Computed values

the BaO₆Cl₂ (010) surface [Fdd2, No. 43] (film thickness 13.3 Å) was studied in HSE06 hybrid DFT, where its electron affinity χ equals 1.06 eV. Within r2SCAN meta-GGA, the GaAl₄PSb₄ (100) surface [Imm2, No. 44] (film thickness 4.3 Å) is found to have an electron affinity χ of 3.67 eV. Within r2SCAN meta-GGA, the PbSn₂Se₂Te (112̄0) surface [P3m1, No. 156] (film thickness 4.3 Å) is found to have an electron affinity χ of 3.47 eV. Within r2SCAN meta-GGA, the (010) face of lead monosulfide (PbS) [P2₁/m, No. 11] (film thickness 6.0 Å) is found to have an electron affinity χ of 4.13 eV. As measured, PbS (Fm-3m) has an electron affinity of 4.6 eV (300 K). The (001) surface of LiO [Pnma] (6.2 Å film) was studied in r2SCAN meta-GGA, where its electron affinity χ equals 1.86 eV. Within r2SCAN meta-GGA, the (11-20) surface of LiVSe2 [R3m] (16.8 Å film) is found to have an electron affinity χ of 4.35 eV. Within HSE06 hybrid DFT, a film, in (100) orientation, of Zn₂Ge₃O₈ (thickness ≈ 10 Å, indices referred to the ordered cell) is found to have an electron affinity χ of 3.23 eV. The (100) face of scandium sesquiselenide (Sc₂Se₃) [P2₁/m, No. 11] (film thickness 13.0 Å) was studied in MGGAC, where its electron affinity χ equals 5.68 eV. Within HSE06 hybrid DFT, the CdZn₂Te₃ (100) surface [Cmc2₁, No. 36] (film thickness 6.6 Å) is found to have an electron affinity χ of 3.14 eV. Within r2SCAN meta-GGA, the Ag₂CdSiSe₂Te₂ (110) surface [Fmm2, No. 42] (film thickness 15.1 Å) is found to have an electron affinity χ of 4.20 eV. Within HSEsol, the (10-10) surface of Cd3SSe2 [P63mc] (3.7 Å film) is found to have an electron affinity χ of 3.57 eV. The (11-20) surface of KUF6 [R-3] (7.7 Å film) was studied in HSE06 hybrid DFT, where its electron affinity χ equals 4.49 eV. Within rVV10, a 2D slab of HfSnPtS₆ [P312, No. 149] (layer count 2) is found to have an electron affinity χ of 5.32 eV. Within optB88-vdW, a 2D slab of TlNbOBr₄ [C2, No. 5] (1L) is found to have an electron affinity χ of 5.82 eV. Within DFT (PBEsol), the CaLa₂ThN₄ (100) surface [I4/mmm, No. 139] (film thickness 12.8 Å) is found to have an electron affinity χ of 2.04 eV. A 2D slab of germanium(II) sulfide (GeS) [P6₃mc, No. 186] (layer count 2) was studied in v2-sregTM (remark: doubtful), where its electron affinity χ equals 5.04 eV. As measured, GeS (Pnma) has an electron affinity of 4.11 eV (photoemission ionisation energy minus band gap). The (11-20) surface of KIrSe2 [R-3m] (7.7 Å film) was studied in r2SCAN+SOC, where its electron affinity χ equals 3.09 eV. the Ba₂ThAg₂Se₅ (100) surface [C2/m, No. 12] (film thickness 19.0 Å) was studied in r2SCAN meta-GGA, where its electron affinity χ equals 3.04 eV. A 2D slab of HfSnPtSe₆ [Cm, No. 8] (layer count 2) was studied in r2SCAN+D3(BJ)-ATM, where its electron affinity χ equals 4.84 eV. Within HISS, the Sr₂SnS₃ (100) surface [C2/c, No. 15] (film thickness 12.6 Å) is found to have an electron affinity χ of 1.36 eV. A 2D slab of PbAt₂ [P6₃mc, No. 186] (layer count 4) was studied in rVV10, where its electron affinity χ equals 4.26 eV. The (11-20) surface of CuPt-ordered Ga2PAs [R3m] (3.9 Å film) was studied in r2SCAN meta-GGA, where its electron affinity χ equals 3.62 eV. Within AM05, the LaAuIn (010) surface [Pnma, No. 62] (film thickness 9.6 Å) is found to have an electron affinity χ of 3.14 eV. A sheet of WMoS2Te2 [P2/m] (2 layers) was studied in rVV10, where its electron affinity χ equals 5.01 eV.